First-principles data

Na4FeH6 in P4/mnc, tetragonal was studied in DFT-r2SCAN, where its E_form equals -0.2 eV atom⁻¹.
MgV2O4 in C2/c, monoclinic was studied in r2SCAN+U, where its atomic volume equals 11 Å³/atom. Experimentally, MgV2O4 (Fd-3m) has a volume of 10.66 Å³/atom (diffraction).
Within DFT-r2SCAN, Ti4AsPN2 in P-6m2, hexagonal is found to have an E_form of -1.5 eV atom⁻¹.
MgZnS2 in I-42d was studied in DFT-r2SCAN, where its hydrostatic pressure coefficient of the energy gap equals 72.0 meV/GPa, its calculated band-gap deformation potential dE_g/d ln V equals -4.92 eV, its calculated V(∂Eg^dir/∂V) equals -4.92 eV and its bulk modulus of elasticity equals 68.4 GPa.
Sr4GeN4 in P21/c was studied in DFT-r2SCAN, where its avg. Bader vol. (Sr) equals 19.0 Å3, its avg. Bader vol. (Ge) equals 10.2 Å3 and its avg. Bader vol. (N) equals 19.6 Å3.
Within r2SCAN+rVV10 shifted to the HSE06 gap, KTlBr4 in Pnna, orthorhombic is found to have a n∞ of 1.94, an ε∞ of 3.77, a refractive index at 589 nm of 2.06, a Δn(λ → ∞) of 0.012, a double refraction for 589 nm light of 0.039 and an Abbe number Vd of 8.2.
Within DFT-r2SCAN, Sc4NiPt2 in R-3m, rhombohedral is found to have an E_form of -1.0 eV atom⁻¹.
Li3PuTi2Se6 in C2/m, monoclinic was studied in DFT-r2SCAN, where its Js equals 0.33 T and its spin polarization at EF equals 100 %.
Ti2PSe in R3m, rhombohedral was studied in DFT-r2SCAN, where its unscreened free-electron (Drude) plasma energy equals 4.01 eV, its minimum principal-axis bare plasma energy ħω_p,min equals 3.87 eV, its energy of the lowest-lying plasmon equals 20.28 eV, its localised surface plasmon Q factor (−ε1/ε2) for 633 nm light equals 0.06, its solar energy absorption of an opaque layer equals 48 % and its visible transmittance T_vis at a film thickness of 10 nm equals 39 %.
Within DFT-HSE06, CsBe2NpCl8 in R-3 is found to have a calculated smallest direct gap of 3.89 eV.
MnN in F-43m, cubic was studied in DFT-r2SCAN (remark: With all its spins parallel, the crystal lies 151 meV per spin above this order in r2SCAN, which is far more than in the model. So its spins don't follow the model, and none of these values can be relied on), where its mean Mn spin magnetic moment including the spin polarization it induces equals 3.16 μ_B.
Within r2SCAN+U+rVV10, NaVCl4 in C2/c, monoclinic is found to have a hole effective mass mh* at 9° from [001] of 1.7 mₑ, a hole effective mass along the b axis of 3.5 mₑ and a hole mass 9° off the bc-plane normal of 8.0 mₑ.